Computed values

| Crystal | Space group | Case | lab value | Functional | Remark | Result |
|---|---|---|---|---|---|---|
| MnGdSi | P4/nmm, #129 | - | a = 4.016, c = 7.16 Å (polycrystal, powder X-ray diffraction) | GGA-PBEsol | - | lattice constant a 3.903 Å; lattice constant c 7.062 Å; density 7.417 g/cm³; mean distance to the nearest neighbour 2.568 Å; mean distance from Mn to its 4 nearest neighbours 2.395 Å |
| Al₂Cu₃Ni₃ | R3m, #160 | neutral Al-on-Cu antisite defect (next to 4 Al, 1 Cu and 3 Ni), 32-atom supercell, referenced to the pure elements | - | r²SCAN | - | formation energy -0.32 eV |
| chalcopyrite silver gallium telluride | - | - | band gap = 1.32 eV (chalcopyrite, direct) | WC | - | theoretical widest gap near the Fermi level 0.230 eV; theoretical gap between filled and empty levels 0.230 eV |
| In₂Ni₂Ca | P-1, #2 | - | - | r²SCAN | - | density of states within about 0.4 eV of the Fermi level 0.628 states/eV per atom; shear modulus (Hill average) 26.91 GPa; Young's modulus (Hill average) 71.68 GPa; Poisson's ratio (Hill average) 0.332; longitudinal speed of sound in a polycrystal 4.082 km/s; transverse speed of sound in a polycrystal 2.049 km/s |
| K3F2Br | Immm | - | - | HSE12 | doubtful | hole mass (harmonic mean over directions) 1.575 m_e |
| AlInS₂Se | Cmc2₁, #36 | - | - | r2SCAN+D3(BJ) | - | volume 23.3 Å³ per atom |
| Al₅Co | P-3m1, #164 | Pb at the Al position (site 2 of 3), substituted fraction x = 1/20 | - | rVV10 | - | substitution energy 2.45 eV |
| TlBr | Cmcm | neutral Tl vacancy, 24-atom cell | - | r2SCAN+rVV10 | doubtful: the result may have an error that comes from the set-up or the analysis | mean outward shift of the defect site's first shell of neighbours -0.015 Å |
| SrSe3 | P-421m | - | - | B3LYP | - | theoretical band gap 2.47 eV |
| Zn₄Cd₄S₅Te₃ | P3m1, #156 | - | - | HSE | doubtful | theoretical widest gap near the Fermi level 0.630 eV |
| Al₃Cu₃Pt₄(11-20) surface | P3m1, #156 | film 4.2 angstroms in thickness | - | HSE | - | theoretical band gap 0.00 eV |
| Cr₄V₅(110) surface | I4/mmm, #139 | film 6.1 angstroms in thickness | - | HSE | - | work function 4.96 eV |